DFT results

Formula, Symmetry, System, Functional, Remark, Result, observed
CaTa2O6 (calcium metatantalate), P-31m, -, DFT (r2SCAN), -, average volume per atom 13.3 Å³ per atom, CaTa2O6 (Pnma): volume = 12.41 Å³/atom (diffraction)
GeC (germanium carbide), R-3m, +2% uniaxial strain along [1-100], DFT (PBEsol), doubtful, m_e* 0.29 m₀, -
GaAs (gallium arsenide), -, -2.4% uniaxial strain along [110], GFN1-xTB (tight binding), -, average volume per atom 23.8 Å³ per atom, unstrained GaAs (F-43m): volume = 22.59 Å³/atom (diffraction)
B1 lanthanum monoselenide, -, -, DFT (r2SCAN), -, formation energy per atom -2.26 eV atom⁻¹, "formation enthalpy = -405 kJ/mol (cubic, 298 K)"